RhAsF (P3m1, #156) (pressure: 2 GPa) was studied in rev-vdW-DF2, where its electronic DOS in a window of about ±0.2 eV centered on the Fermi energy equals 0.821 states/eV per atom and its mean Fermi velocity ⟨v_F⟩ equals 2.465 10⁵ m/s.
Within Tersoff (force field), 4H-Ge (-2.4% biaxial strain parallel to (0001)) is found to have a ΔE vs. the undeformed cell of 15.67 meV/atom and a ⟨σ_∥⟩ (tension positive) of -4.793 GPa.
Within DFT (PBEsol), InGaO3 (I4/mcm, #140) (pressure: 3 GPa) is found to have a cell volume per atom of 10.6 Å³ per atom. Experimentally, InGaO3 (P63/mmc) at ambient pressure has a volume of 11.42 Å³/atom (diffraction).
Within LAK, C15b MgGdNi4 is found to have a magnetization M of 1.29 Bohr magnetons per atom.
ordered LaAl1.5In0.5 (Pmm2, #25) was studied in DFT (PBEsol), where its lowest ω_opt(Γ) (< 0 if imaginary) equals 72.75 cm^-1.
Within PW91, cubic ZnS is found to have an incompressibility of 71 GPa. Experimentally, it has a bulk modulus of 77.1 GPa.
RbAu3Se2 (P-3m1, #164) (+3.6% (0001) biaxial strain, out-of-plane dimension fixed) was studied in GLLB-SC, where its electron effective mass m* equals 0.40 m0.
Within DFT (PBEsol), CuAuAg6In4 (Cm, #8) is found to have a calculated density of 10.58 g/cm³, a mean nearest-neighbour distance of 2.848 angstrom, a cell parameter a of 10.20 angstrom, a unit-cell edge length b of 9.531 angstrom, a c lattice constant of 5.087 angstrom and a conventional unit-cell parameter β of 119.8 deg.
Within DFT (PBE), In4BP5 (Cm, #8) (+2% biaxial strain parallel to (001)) (remark: doubtful: the gap is so narrow that the bands may be inverted) is found to have a harmonic average of the effective mass of holes over crystal directions of 0.115 m0.
Bi2SeTe2 (R3m, #160) was studied in GFN1-xTB (tight binding), where its total energy with respect to the Cm structure equals 0.07 meV/atom.
Within HSE06@PBE, Mg3CdZn2O6 (Cm, #8) (-1.2% biaxial strain parallel to (001)) is found to have a calculated band gap of 3.14 eV.
Within SevenNet-l3i5 (machine-learned potential), Ga4Sb3As (P-43m) (-2% uniaxial strain along [001]) is found to have a ΔE vs. the undeformed cell of 1.361 meV/atom and a uniaxial stress (tension positive) of -0.766 GPa.
Pb2SnTiO6 (P4/mmm, #123) was studied in DFT (PBEsol), where its cell volume per atom equals 12.8 Å³ per atom.
Within HSE06@PBE, AlBN2 (P-6m2, #187) is found to have a calculated band gap of 4.45 eV.
PdPtBr4 (Pc, #7) was studied in DFT (LDA), where its cell volume per atom equals 23.8 Å³ per atom.
ordered ZnS0.25Se0.75 (Cc, #9) was studied in PBE+D3(BJ) (remark: doubtful: it includes the strain energy of another functional's geometry), where its E − E(Cm order, 42% unlike pairs) equals 0.023 meV/atom.
RbPbI2Br (P4/mmm, #123) (pressure: 4 GPa) was studied in DFT (PBE) (remark: doubtful: the gap is so narrow that the bands may be inverted), where its electron effective mass m* equals 0.05 m0.
H4CaMgO4 (C2/m, #12) was studied in LDA+U, where its cell volume per atom equals 8.6 Å³ per atom.
Within WC, SnSi2O6 (C222, #21) is found to have a calculated minimum direct band gap of 3.302 eV.
Within DFT (PBEsol), Sc4Te2Se (R-3m, #166) (-2% biaxial strain parallel to (0001)) is found to have a cell parameter a of 3.747 angstrom, a c lattice constant of 39.71 angstrom, a calculated density of 5.302 g/cm³, a mean nearest-neighbour distance of 2.800 angstrom, a shortest Sc–X distance (X in the first shell) of 2.664 angstrom and a maximum first-shell bond length around scandium of 3.226 angstrom.
Within SevenNet-0 (machine-learned potential), PbSrNF (R3m, #160) (remark: doubtful: it relaxed to a cell whose proportions differ from the given one's by over 8%) is found to have an enthalpy of formation of -1.41 eV atom⁻¹.
Within r²SCAN+rVV10, an atomically thin sheet of MoTe2 is found to have an E_vac − E_CBM of 3.91 eV.
Within rVV10, MoAsF (R3m, #160) (+0.75% axial strain in the [1-100] direction) (remark: doubtful) is found to have a harmonic average of the effective mass of holes over crystal directions of 1.894 m0.
K3TaNb2O9 (Cm, #8) (+2% biaxial strain parallel to (100)) was studied in DFT (PBEsol), where its calculated minimum direct band gap equals 2.693 eV.